DFT results

When Ni2Pt2Co2FeMn in P4/mmm (+1.2% biaxial strain in the (001) plane) is calculated with PET-OMat-S (machine-learned potential), the volume per atom is 12.6 Å3/atom. We ran PET-MAD-S 1.6 (machine-learned potential) on Ti5C2N3 in I4/mmm (-0.5% biaxial strain in the (110) plane) and found that its volume per atom is 9.7 Å3/atom. When VBiCa2O6 in I4/m is calculated with DFT-PBE, the volume per atom is 13.4 Å3/atom. We ran DFT-PBE on rocksalt magnesium telluride and found that its volume per atom is 26.6 Å3/atom. As measured, MgTe (P63mc) has a volume of 33.00 Å³/atom (diffraction). When InCuPCl in I212121 (+2% biaxial strain in the (001) plane) is calculated with MACE-MPA-0 (machine-learned potential) (remark: doubtful: it relaxed to a cell whose proportions differ from the given one's by over 8%), the volume per atom is 26.9 Å3/atom. We ran DFT-PBE on LaBiGa2O6 in P4/mmm and found that its volume per atom is 12.0 Å3/atom. When W2SSe3 in P3m1 is calculated with PBE+D3(BJ), the volume per atom is 19.2 Å3/atom. When MnP-type palladium monogermanide in Pnma is calculated with DFT-PBEsol, the volume per atom is 15.8 Å3/atom. Experiment gives it a volume of 15.75 Å³/atom (diffraction).